Computed values

Calculations on BiGeRuO7 in P21 with r2SCAN+rVV10 yield an average volume per atom of 13.8 Å^3/atom.

With r²SCAN, we obtain for FeIn4Si5 in #156 an average volume per atom of 21.1 Å^3/atom.

Calculations on MgSc3Si in #129 with r²SCAN yield an average volume per atom of 21.5 Å^3/atom.

With r²SCAN, we obtain for Ga2Mo5 in #10 (spin polarisation off) an average volume per atom of 15.1 Å^3/atom.

Calculations on Bi2S5Sn in #12 with r2SCAN+rVV10 yield an average volume per atom of 24.4 Å^3/atom.

Calculations on CoMoN2 in P63/mmc with r²SCAN yield an average volume per atom of 9.5 Å^3/atom.

With r2SCAN+U, we obtain for Co3F12Mn in #2 an average volume per atom of 11.9 Å^3/atom.

Calculations on FeMnTe2 in #51 with r2SCAN+rVV10 yield an average volume per atom of 22.8 Å^3/atom.

With r2SCAN+rVV10, we obtain for As4Th3 in #220 an average volume per atom of 24.9 Å^3/atom.

With r2SCAN+rVV10, we obtain for Al2F4Se in #10 an average volume per atom of 14.9 Å^3/atom.

Calculations on Sb2SnZn2 in #12 with r2SCAN+rVV10 yield an average volume per atom of 27.8 Å^3/atom.

Calculations on Co4Ir5Ni in #13 with r²SCAN yield an average volume per atom of 12.7 Å^3/atom.

Calculations on Ga3MoZr in #5 with r²SCAN yield an average volume per atom of 16.2 Å^3/atom.

With r2SCAN+rVV10, we obtain for PtS6SbV in #11 an average volume per atom of 20.4 Å^3/atom.

Calculations on AgGeSn2Ta2TiZn in #79 with r²SCAN yield an average volume per atom of 18.4 Å^3/atom.

With r2SCAN+U, we obtain for spinel Ni2CoO4 in Fd-3m an average volume per atom of 9.8 Å^3/atom.

As measured, P2O5 (Pnma) has a volume of 11.50 Å³/atom (233 K, diffraction). Calculations on P2O5 (phosphorus pentoxide) in #31 with r2SCAN+rVV10 yield an average volume per atom of 13.8 Å^3/atom.

When Ca2SiO4 (P21/c) is measured, the volume is 12.32 Å³/atom (diffraction). With r²SCAN, we obtain for Ca2SiO4 in Pbcm an average volume per atom of 13.1 Å^3/atom.

Calculations on Li6Mn2N2OS in #99 with r²SCAN yield an average volume per atom of 10.7 Å^3/atom.

With r²SCAN, we obtain for K2LiSb3O9 in P-3 an average volume per atom of 14.5 Å^3/atom.

With r2SCAN+rVV10, we obtain for BCo2PSe6 in #162 an average volume per atom of 17.7 Å^3/atom.

Calculations on ordered Ba0.4Sr0.6O in #166 with r²SCAN yield an average volume per atom of 18.7 Å^3/atom.

With r²SCAN, we obtain for Ga2HfN5Ta in #6 an average volume per atom of 11.6 Å^3/atom.

Calculations on Hf5Nb3 in R-3m with r²SCAN yield an average volume per atom of 20.6 Å^3/atom.